Simulation summary

compound & symmetry & case & theory & remark & result & expt. \\
\hline
Ba4PtLi & C2/m & - & PBEsol & - & min. optical phonon freq. at Γ (imag. as negative) 28.85 cm⁻¹ & - \\
Ba$_6$Ni$_5$O$_{15}$ (barium nickel oxide) & R32, #155 & biaxial ε$_∥$ = +1%, (10$\bar{1}$0) plane & PET-OMat-S (machine-learned potential) & - & strain energy 1.643 meV atom⁻¹; mean in-plane stress σ$_∥$ (positive = tensile) 1.834 GPa & - \\
Ga2S3 & I41md & - & PBEsol+D3 & - & hole effective mass (harmonic mean over directions) 0.683 m0 & - \\
ZnMoO4 & I41/a & - & vdW-DF3-opt1 & without LO-TO splitting & top zone-centre optical mode 842 cm⁻¹ & ZnMoO4 (P2/c): highest zone-centre phonon 878 cm⁻¹ (powder, FT-Raman) \\
intermetallic TaZnAl$_2$ & P4/mmm, #123 & - & HSE12s & - & incompressibility 136 GPa & - \\
In$_2$SnF$_6$ (indium tin fluoride) & C2/m, #12 & - & OFR2 & - & ΔE$_f$ -2.13 eV per atom & - \\
Nb3W3Mo2 & Cmm2 & +3% uniaxial strain along [100] & SevenNet-l3i5 (machine-learned potential) & - & cell volume per atom 16.9 Å³ per atom & - \\
vanadyl phosphate & P4/nmm, #129 & - & LDA & doubtful: it relaxed to a cell whose proportions differ from the given one's by over 8% & electron band mass 1.76 m0 & - \\
intermetallic Sn$_3$PtNi$_{12}$ & P4/mmm, #123 & - & r2SCAN & - & density of states within about 0.4 eV of the Fermi energy 0.884 states/eV per atom; spin polarisation in the vicinity of the Fermi level -39.27 %; largest atomic spin magnetic moment 0.729 μB & - \\
Al$_2$S$_2$Se$_3$ & Cm, #8 & - & HSE06 & - & unit-cell edge length a 10.43 Å; length of lattice vector b 6.224 Å; c 7.346 Å; ρ 3.464 g/cm³; ⟨d$_{NN}$⟩ 2.329 Å; conventional unit cell angle β 134.5 deg & - \\
Ca2NiAu3Ga4 & P-4m2 & +3.6% biaxial strain in the (100) plane, other dimensions held & HISS & - & calculated bandgap energy 0.00 eV & - \\
GaB2 & P6/mmm & - & MACE-MPA-0 (machine-learned potential) & - & cell volume per atom 9.5 Å³ per atom & - \\